1. ordered Ta₀.₅Nb₀.₅C (P6̄), (0001) biaxial strain, ε = +1.6%: PBEsol (remark: doubtful: the cells may differ in a second way, such as a distortion that only some of them made, so their differences needn't come from the stated change) D(E) averaged from about 0.4 eV below to about 0.4 eV above E_F 0.589 states/eV per atom, strain energy E_s 8.233 meV/atom, average in-plane stress (σ_xx + σ_yy)/2 (tensile > 0) 6.185 GPa
2. SnSi₅C₆ (R3): PBE+D3(BJ) electron effective mass m* 0.36 mₑ
3. ZrSi₃C₂Ge₂ (R3m): PET-OMat-S (machine-learned potential) V/N 15 Å3/atom
4. TiIrCo₂ (P4/mmm), (110) biaxial strain, ε = -1%: optB88-vdW D(E) averaged from about 0.2 eV below to about 0.2 eV above E_F 1.067 states/eV per atom, avg. Fermi velocity v_F 3.131 10⁵ m/s
5. hexagonal diamond (C): GW (G0W0@PBE) calculated E_gap 4.6 eV; vs measured: C (diamond, Fd-3m): band gap 5.45 eV (298 K)
6. IrCoAl₂ (P4/mmm), +2% [110] uniaxial strain, lateral dimensions fixed: PBE D(E) averaged from about 0.2 eV below to about 0.2 eV above E_F 0.246 states/eV per atom, avg. Fermi velocity v_F 5.145 10⁵ m/s, spin polarization ratio near the Fermi energy 32.81 %, maximum spin magnetic moment on a single atom 0.399 μ_B
7. Ge₅Si₉ (C2), (001) biaxial strain, ε = -0.8%: GFN1-xTB (tight binding) (remark: doubtful: the gap is so narrow that the bands may be inverted) electron effective mass m* 0.34 mₑ
8. Hf3ZrO8 (I-42m), -2% uniaxial strain along [001]: PBEsol length of lattice vector a 5.047 Å, c 10.08 Å, density ρ 9.761 g cm⁻³, mean distance to the closest neighbouring atom 2.068 Å, shortest O–neighbor distance in the first coordination shell 2.064 Å, maximum first-shell bond length around oxygen 2.569 Å
9. HfSnSi2O8 (P3): HSE06@PBE calculated E_gap 5.2 eV
10. BiPb₂TaO₆ (C2/m): r²SCAN V/N 15 Å3/atom
11. NiZn (R-3m): PBEsol density ρ 8.848 g cm⁻³, mean distance to the closest neighbouring atom 2.495 Å, length of lattice vector a 2.596 Å, c 11.97 Å, minimum nearest-neighbour distance for Ni 2.495 Å
12. HfCrTiN₃ (Imm2): PBE+rVV10L calculated E_gap 0.0 eV
13. GaS, two-dimensional crystal: PW91 electron effective mass m* 0.55 mₑ
14. ordered W₀.₅Mo₀.₅O₃ (I4/mmm): SevenNet-l3i5 (machine-learned potential) V/N 14 Å3/atom
15. Mn₃Ga (Pm3̄n), +1% uniaxial deformation along [111]: revPBE (remark: doubtful) strain energy E_s 0.522 meV/atom, uniaxial tensile stress (negative in compression) 1.576 GPa
16. ZrTiSi2 (Cmmm): PET-OMAD-S (machine-learned potential) lowest optical phonon frequency at Γ (imaginary shown as negative) -63.34 cm-1
17. GaP: PBE Hill-averaged shear modulus G_H 51.16 GPa, modulus of elasticity (Hill average) 125.3 GPa, elastic stiffness constant C11 124.2 GPa, elastic stiffness constant C12 51.59 GPa, elastic stiffness constant C44 64.41 GPa; vs measured: shear modulus 55.3 GPa (isotropic average of measured elastic constants), Young's modulus 140 GPa, C11 140.5 GPa (quoted from Yogurtcu et al. 1981), C12 62.5 GPa (cubic, single crystal), C44 70.5 GPa (cubic, single crystal)
18. Ba₂CoZnS₄ (P4/mmm): PBEsol (remark: doubtful) magnetic moment per atom 0.2 μ_B/atom
19. half-Heusler ScNiBi (F4̄3m): MACE-MPA-0 (machine-learned potential) V/N 20 Å3/atom
20. Mg6Zn2Te7Se (Imm2): TPSS hole effective mass m_h* harmonically averaged over directions 0.493 mₑ
21. 2H-SiC, -1.5% uniaxial deformation along [0001]: PET-OMAD-S (machine-learned potential) strain energy E_s 4.086 meV/atom, uniaxial tensile stress (negative in compression) -8.533 GPa
22. PbSi₇C₈ (P3m1), -2% uniaxial deformation along [0001]: PBE (remark: doubtful: the gap is so narrow that the bands may be crossed or inverted) calculated E_gap 0.1 eV
23. BiSbTe₃, two-dimensional crystal: PBE ionization potential (IP) 5.2 eV
24. IrCu (R3̄m): PBE V/N 13 Å3/atom
25. CdHgZn₂S₄ (P3m1): PBE (remark: doubtful: it includes the strain energy of another functional's geometry) ΔE_f -0.5 eV/atom
26. villiaumite (NaF), (001) biaxial strain, ε = -2%: GW (G0W0@PBE) calculated smallest valence-to-conduction band gap at the same k-point 11.09 eV; vs measured: unstrained NaF (Fm-3m): band gap 11.5 eV (approximate value)
27. FeCoF₄ (Cmmm), -1.6% uniaxial deformation along [010]: PBE (remark: doubtful) length of lattice vector a 6.680 Å, c 3.277 Å, mean distance to the closest neighbouring atom 2.013 Å, shortest Fe–neighbor distance in the first coordination shell 2.010 Å, maximum first-shell bond length around iron 2.107 Å
28. WPt₆Al₆ (Cm): r²SCAN D(E) averaged from about 0.4 eV below to about 0.4 eV above E_F 0.369 states/eV per atom
29. ordered ZnS₀.₅Se₀.₅ (P3m1): r²SCAN V/N 21 Å3/atom
30. Ru₃RhCo₂Al₆ (Cmmm): r²SCAN length of lattice vector a 5.842 Å, unit-cell edge length b 17.51 Å, c 2.964 Å, density ρ 7.511 g cm⁻³, mean distance to the closest neighbouring atom 2.522 Å, shortest Co–neighbor distance in the first coordination shell 2.505 Å
31. Zr₂PtSe₆, two-dimensional crystal, cell parameters taken from HfZr₂Se₆: PBE electron affinity 4.9 eV
32. Sr₂TiZrO₆ (P4/mmm), P = 1.5 GPa: PBEsol calculated smallest valence-to-conduction band gap at the same k-point 2.094 eV